ScMnFe2C (scandium manganese iron carbide) in P4/mmm / DFT-PBEsol (remark: doubtful) / bulk modulus B_0 193 GPa
ordered In0.75Ga0.25P in I-42m, in the In3GaAs4 lattice / hybrid DFT (HSE06) / calculated lowest direct band-gap energy E_dir 0.928 eV; vs expt.: In0.75Ga0.25P (P63mc): band gap = 1.6 eV (nanostructure, 10 K, photoluminescence assigned to band-to-band emission)
indium(III) arsenide (InAs) in P-6m2 / rev-vdW-DF2 (remark: doubtful) / Fermi-surface average of v_F 9.022 10⁵ m/s
HfS2I2 in P-1 / PET-MAD-S 1.6+D3(BJ) (machine-learned potential) / bulk modulus B_0 19 GPa